According to DFT-r2SCAN, the AuGaSe2(001) surface (C2, no. 5) has an ionisation energy of 5.94 eV.
According to r2SCAN+rVV10, Zn3InBi3 (P3) has an average volume per atom of 26.7 A^3/atom.
According to DFT-r2SCAN, TaSiO4 (P3, no. 143) has a theoretical density of 5.38 g/cc and a decomposition energy (negative if stable) of 63 meV/atom.
At the r2SCAN+rVV10 level, Pd5Te4 (P321, no. 150) shows an average volume per atom of 22.6 A^3/atom.
At the r2SCAN+rVV10 level, CoPt2Te4 (P3m1, no. 156) (no spin) shows an average volume per atom of 22.9 A^3/atom.
At the r2SCAN+U level, Cu3NiO4 (P-1, no. 2) shows a theoretical minimum direct energy gap of 0.56 eV.
According to r2SCAN+rVV10, AuO (C2/m, no. 12) (no spin) has a theoretical energy band gap of 0.15 eV.
According to r2SCAN+rVV10, Cs12TiPb5Sn3S4 (P1, no. 1) has a modulus of rigidity of 5 GPa and a Young's modulus (Y) of 12 GPa.
At the DFT-r2SCAN level, CsLiMgH4 (P4/nmm, no. 129) shows an average volume per atom of 14.9 A^3/atom.
At the DFT-r2SCAN level, IrCu2Ag (P4/nmm, no. 129) shows a total magnetic moment per atom of 0.00 μB per atom.
At the r2SCAN+U level, Fe2O(AsO4) (C2/c, no. 15) shows a formation energy from the elements of -1.56 eV atom⁻¹.
Measurements on SnS2 (P-3m1) find a smallest direct gap of 2.88 eV (CdI2 type, single crystal, forbidden direct transitions, optical absorption). According to DFT-HSE06, 2H-SnS2 (P-3m1, no. 164) has a theoretical minimum direct energy gap of 2.74 eV.
At the rev-vdW-DF2 level, (CH3Cl)2(Cl2) (P-1, no. 2) shows a theoretical density of 1.62 g/cc and a decomposition energy (negative if stable) of 169 meV/atom.
At the r2SCAN+rVV10 level, Sr2Hf3S8 (C2/m, no. 12) shows an average volume per atom of 25.2 A^3/atom.
At the r2SCAN+U level, Mn2FeOsO6 (R3, no. 146) shows a maximum local magnetic moment of 4.11 Bohr magnetons, a μ_0M_s of 0.22 T and a ferromagnetic stabilization energy relative to the lowest competing magnetic order of -210 meV per magnetic atom.
According to r2SCAN+rVV10, Li2Y2Ge2Mo9O24 (R-3m, no. 166) has a theoretical density of 5.53 g/cc, a decomposition energy (negative if stable) of 42 meV/atom, a cohesive energy E_c of 5.97 eV atom⁻¹ and an electronic density of states at the Fermi level N(E_F) of 0.17 per eV per atom.
At the DFT-r2SCAN level, Zn3InAlN4 (Pca21, no. 29) shows an average volume per atom of 12.2 A^3/atom.
At the DFT-r2SCAN level, TaOsC (P3, no. 143) shows a modulus of rigidity of 218.8 GPa and a Young's modulus (Y) of 546 GPa.
According to r2SCAN+rVV10, GaCrGeS5 (P-1, no. 2) has a theoretical density of 3.32 g/cc, a decomposition energy (negative if stable) of 15 meV/atom and a cohesive energy E_c of 4.01 eV atom⁻¹.
According to DFT-r2SCAN, YMgAuO3 (P3, no. 143) has an average volume per atom of 14.3 A^3/atom.
Experiment gives SbO2 (Pna21) a band gap of 3.26 eV (powder, UV-vis absorption at room temperature). At the DFT-r2SCAN level, SbO2 (C2, no. 5) shows a theoretical minimum direct energy gap of 1.46 eV.
According to r2SCAN+U, NiFeHTeO6 (P21) has a modulus of rigidity of 80 GPa and a Young's modulus (Y) of 205 GPa.
At the r2SCAN+rVV10 level, LaNi2Au3Sb4 (Amm2, no. 38) shows a total magnetic moment per atom of 0.00 μB per atom.
According to DFT-r2SCAN, RuIr2O6 (P42/mnm) has a B_0 of 284 GPa.
At the DFT-r2SCAN level, Ti7MnAl24 (P4mm) shows a modulus of rigidity of 90 GPa and a Young's modulus (Y) of 213 GPa.
At the DFT-r2SCAN level, CrCoIrPdPtZn3 (Pmma, no. 51) shows an average volume per atom of 13.3 A^3/atom.
According to DFT-r2SCAN, AuSn5Ge (R-3m, no. 166) has a total magnetic moment per atom of 0.00 μB per atom.
At the DFT-r2SCAN level, AlSi3N5 (Cmc21, no. 36) shows an average volume per atom of 10.5 A^3/atom.
At the r2SCAN+rVV10 level, Sc4As3 (R-3m, no. 166) shows a maximum local magnetic moment of 0.13 Bohr magnetons, a μ_0M_s of 0.00 T, an absolute DOS spin polarization at E_F of 0.00 % and a ferromagnetic stabilization energy relative to the lowest competing magnetic order of -15 meV per magnetic atom.
At the r2SCAN+U level, Cu5MnFe4In10O25 (Amm2, no. 38) (remark: the magnetic order is undecided) shows a total magnetic moment per atom of 0.09 μB per atom.
According to DFT-r2SCAN, Ta2Fe3Co (R-3m, no. 166) has an average volume per atom of 13.1 A^3/atom.
According to DFT-r2SCAN, Mg3N2 (P63/mmc, no. 194) has a total magnetic moment per atom of 0.00 μB per atom.